According to r2SCAN+rVV10, a sheet of Pb2Bi2S5 (two layers, turned 180°, S over a deeper S) has a lattice constant a of 4.087 Å, a mean distance to the nearest neighbour of 2.851 Å, a height between the outermost atoms of 29.83 Å and a spacing of the two layers' centres of 16.29 Å.
At the PBEsol level, monoclinic CaMgSn2O6 [No. 12] (2 + 2 superlattice) shows an electron effective mass of 0.28 m_e.
At the PBEsol level, Ag2AsPSe2 [P21/m] (1 + 1 superlattice) shows a calculated band gap of 0.00 eV.
At the r2SCAN level, tetragonal NiO (nickel(II) oxide) [No. 131] shows a bulk modulus of 215 GPa. Experimentally, NiO (Fm-3m) has a bulk modulus of 199 GPa (powder, high-pressure X-ray diffraction).
At the HSE06 level, CaLaCuSe3 [P21/m] shows a formation energy of -1.73 eV/atom.
At the WC level, hexagonal TaN (tantalum mononitride) [No. 194] shows a density of states within about 0.4 eV of the Fermi level of 0.181 states/eV per atom.
At the HSE06 level, TaP [I41md] shows a calculated band gap of 0.00 eV. As measured, it has a band gap of 0 eV (metallic, no gap).
According to TPSS, rock-salt CdTe [Fm-3m] has a volume of 28.3 Å³/atom. When CdTe (F-43m) is measured, the volume is 34.01 Å³/atom (diffraction).
At the WC level, hexagonal V4InGaC2 [No. 187] (1 + 1 superlattice) shows a density of states within about 0.4 eV of the Fermi level of 0.631 states/eV per atom.
According to PBEsol, LaCeCu2Si2 [P-3m1] (1 + 1 superlattice) has a density of states within about 0.4 eV of the Fermi level of 1.674 states/eV per atom, a spin polarisation near the Fermi level of 29.29 % and a largest spin moment on one atom of 0.395 μB.
At the PBEsol level, SrLaCo [Cmcm] shows a volume of 30.6 Å³/atom.
According to WC, orthorhombic Fe4Co2MnNi [No. 47] (1 + 1 superlattice) (remark: doubtful: it includes the strain energy of another functional's geometry) has a formation energy of 0.01 eV/atom.
According to r2SCAN+D3(BJ), tetragonal TiV3 [No. 129] has a density of states within about 0.4 eV of the Fermi level of 1.568 states/eV per atom.
At the r2SCAN level, orthorhombic Co6Al5Ge [No. 65] shows a density of states within about 0.4 eV of the Fermi level of 0.405 states/eV per atom, a spin polarisation near the Fermi level of 47.76 % and a largest spin moment on one atom of 0.522 μB.
According to r2SCAN, tetragonal Ba4SbBiO [No. 107] has a formation energy of -1.76 eV/atom.
According to PET-MAD-S 1.6 (machine-learned potential), orthorhombic ScTaIr2Sb2 [No. 31] has a bulk modulus of 138 GPa.